HSE06, as a correction to r2SCAN+rVV10 gives SnGeO2F4(001) in P-1 an ionisation energy by HSE06 of 11.71 eV and an electron affinity by HSE06 of 6.94 eV.
r2SCAN+rVV10 gives In2Sr9As6Te3 in Aem2 a volume of 32.3 Å³/atom.
r2SCAN+rVV10 predicts that SnCdAs2 in Cmmm has a volume of 29.6 Å³/atom.
r²SCAN gives SiO2 in I4/mmm a net moment of 0.00 μB/atom.
r²SCAN predicts that In2Ta4O11 in R-3c (remark: with spin-orbit coupling) has an energy above competing phases of 52 meV/atom.
r²SCAN gives AlZn2Zr in P4/mmm an energy of formation of -0.43 eV/atom.
HSE06 predicts that SnBa3Si3Se in Cc has a calculated least direct gap of 0.99 eV and a calculated band gap with spin-orbit coupling of 0.99 eV.
r2SCANh gives Sr4Li4Sb3As in Pm a net moment of 0.00 μB/atom.
r2SCAN+rVV10 gives LiGeSi2As3 in Pnma a shear modulus of 17 GPa and a Young's modulus of 43 GPa.
r²SCAN predicts that L12 InPt3 in Pm-3m has a volume of 16.2 Å³/atom. Measurements on it find a volume of 15.86 Å³/atom (diffraction).
r²SCAN predicts that Ir3Te8(10-11) in R-3 (remark: on the second side of (10−11), next to Ir) has a barrier to splitting gaseous CH4 in r2SCAN of 0.88 eV, a barrier to splitting adsorbed CH4 in r2SCAN of 0.95 eV and a transition-state energy for splitting CH4 in r2SCAN of 0.88 eV.
r²SCAN gives Ir2CaSi in Cmcm a density of 11.04 g/cm³, an energy above competing phases of 305 meV/atom, a cohesive energy of 5.78 eV/atom and a states at Fermi level of 0.66 per eV per atom.
the study of a defect (r2SCAN, against HSE06's band edges) predicts that Cl at an interstitial site (Cl_i) in Hf2CaSiO7 in Cmcm has a defect's formation energy in mid-gap, under the growth that favours it of 6.95 eV and a mid-gap cost of interstitial Cl from its element of 5.75 eV.
r²SCAN gives Pd5As in C2/m a net moment of 0.00 μB/atom.
r2SCAN+U predicts that Ba2V3O8 in Pba2 has an energy of formation of -2.77 eV/atom.
HSE06 predicts that HgCu2GeSe2S2 in C2 has a calculated least direct gap of 0.75 eV and a calculated band gap with spin-orbit coupling of 0.73 eV.
the study of a magnetic slab (r2SCAN) predicts that Co8Se3S13 in P1 has a rise of the most magnetic element's moment at the face of 0.00 μB.
r2SCAN+rVV10 gives MoBi12Sb11Te36 in P1 an energy of formation of -0.19 eV/atom.
r²SCAN gives Zn3CuMg2(11-23) in R-3m a surface energy of 1.18 J/m2.
r2SCAN, against HSE06's band edges predicts that Cl at an interstitial site (Cl_i) in beta-HfB2O5 has a defect's donor level, below the conduction-band bottom of 3.19 eV, a defect's acceptor level, above the valence-band top of 3.17 eV and a defect's deepest level, from the nearer band edge of 3.10 eV.
r²SCAN predicts that H8Si12C4O23F2 in P1 has a bulk modulus of 29 GPa.
r²SCAN predicts that ScTa5O14 in C2 has an energy of formation of -3.17 eV/atom.
the study of a defect (r2SCAN+rVV10, against HSE06's band edges, with one trapped carrier's self-interaction removed) predicts that H at an interstitial site (H_i) in PdK2Cs2Te2Cl2 in Pbam has a defect's formation energy in mid-gap, under the growth that favours it of 1.79 eV.
r²SCAN predicts that PdRe3Ta4(312) in P4/mmm has a surface energy of 3.07 J/m2.